How well do first-principles methods describe Sr2Rh7P6 (P-421m)?

Volume
- calculated, r²SCAN+rVV10: 16.75 Å³/atom
- calculated, r2SCAN: 16.91 Å³/atom
- experiment: 16.77 Å³/atom (diffraction)